DFT results

With HSEsol, we obtain for Ir2NiCu2Al3 [Cmm2] a DOS within ~0.4 eV of E_F of 0.346 states/eV per atom.
Calculations on a neutral W interstitial (W(i)) in WTa3C3 [R3m] (supercell of 28 atoms) with r2SCAN yield a greatest distance moved by any host atom of 0.282 Å.
With PBEsol, we obtain for FeCa3N3(001) [Cmcm] (9.9 Å slab) a DOS within ~0.2 eV of E_F of 0.383 states/eV per atom, a spin polarization near E_F of 11.61 % and a highest spin magnetic moment among all atomic sites of 1.584 μB.
Calculations on a neutral Ge vacancy defect (Vac(Ge)) in Fe4HfGe2 [P42/mnm] (28-atom supercell, referenced to the pure elements) with PET-OMat-S (machine-learned potential) yield an E_f of 2.18 eV.
With r2SCAN+rVV10, we obtain for a two-dimensional crystal of MnGeSe4 [P2/m] (thickness 1 layer) a DOS within ~0.2 eV of E_F of 0.174 states/eV per atom, a spin polarization near E_F of 0.28 % and a highest spin magnetic moment among all atomic sites of 3.202 μB.
Calculations on a (110) film of Ca2Pd2In3 (about 8 Å thick (on the ordered crystal's own axes)) with PBEsol yield an a-axis length of 5.627 Å, a lattice constant b of 7.443 Å, a mean nearest-neighbour distance of 2.736 Å and a vertical distance between the top and bottom atoms of 6.565 Å.
With r2SCAN, we obtain for MoRu3Ni2 [Amm2] a DOS within ~0.2 eV of E_F of 0.982 states/eV per atom.
With LDA, we obtain for the (001) surface of AgCu3In [P-1] (6.1 Å film) (remark: doubtful: it includes the strain energy of another functional's geometry) a γ_surf of 1.20 J m-2.
Calculations on AuCuCs2Cl6(100) [I4/mmm] (14.2 Å slab) with MS0 yield an electron affinity (EA) of 4.76 eV.
Calculations on Zn2HgCdTeSe3 [Pm] with Stillinger-Weber (force field) yield a G_Hill of 26.16 GPa, a Young's modulus E in the Hill approximation of 68.57 GPa, a maximum zone-centre phonon frequency ω_max of the modelled cell of 309.8 cm-1, an energy relative to the composition-weighted average of CdHgZn2Te4 and CdHgZn2Se4 in their Pm forms of 22.68 meV per atom, a Poisson's ratio ν_H in the Hill approximation of 0.311 and a longitudinal sound speed in the polycrystalline material of 3.878 km s⁻¹.
Calculations on Co2Ir3W(110) [C2/m] (7.6 Å slab) with HSE06 yield a DOS within ~0.2 eV of E_F of 0.482 states/eV per atom, a spin polarization near E_F of -8.42 % and a highest spin magnetic moment among all atomic sites of 2.486 μB.
With PBEsol, we obtain for MoRu2Co [P-6m2] a V/N of 13.2 Å³ per atom.
Calculations on P substituting for N in Ti4SnSiN2 [P-6m2] (1 in 8) with PBEsol yield a DOS within ~0.4 eV of E_F of 0.598 states/eV per atom.
With HSE06, we obtain for neutral Sc on the Hf site (Sc(Hf)) in PdPtHfSc [F-43m] (32-atom supercell, referenced to the pure elements) (remark: doubtful: it includes the strain energy of another functional's geometry) an E_f of -0.82 eV.
Calculations on neutral Ta on the Ti site (Ta(Ti)) (site 1 of 2) in Ru6NbTa2Ti3 [I4/mmm] (24-atom supercell, referenced to the pure elements) with PET-OMat-S (machine-learned potential) yield an E_f of 1.03 eV.
Calculations on a Nb substitutional on Ti (Nb(Ti)) in AlCoMoTi [F-43m] (x_Nb = 12.5%) with PBEsol+DMFT yield a max. long-lived d moment (PM state) of 0.539 μB and a largest instantaneous d-shell magnetic moment of 1.740 μB.
With BEEF-vdW, we obtain for SnNiSc(10-10) [P-62m] (12.3 Å slab) a calculated band gap of 0.00 eV.
With PBEsol, we obtain for RhIr27Ti4 [Cmmm] a DOS within ~0.4 eV of E_F of 0.756 states/eV per atom.
In experiments on BaSnO3 (Pm-3m), the volume is 13.87 Å³/atom (diffraction). With rigid-ion Morse (force field), we obtain for barium tin oxide [C2/c] a V/N of 16.8 Å³ per atom.
With r2SCAN+SOC, we obtain for S substituting for N in Nb2CN [Cmc21] (1 in 8) (remark: doubtful: it includes the strain energy of another functional's geometry) a substitution energy E_sub of 0.88 eV.
With BLYP+D3(BJ), we obtain for CdLiCsO2(010) [P-1] (16.9 Å slab) (remark: doubtful: it includes the strain energy of another functional's geometry) a γ_surf of 0.92 J m-2.
With rVV10, we obtain for Sn2Pt3S3Se7 [P3m1] a DOS within ~0.4 eV of E_F of 0.186 states/eV per atom.
Calculations on a Ga substitutional on Si (Ga(Si)) (site 3 of 3) in Ir3Y2Si5 [C2/c] (substitution level 1/20) with r2SCAN yield a substitution energy E_sub of 0.54 eV.
With rVV10, we obtain for Mg2MnI4Br2 [C2/m] a magnetic moment of 0.56 μ_B/atom.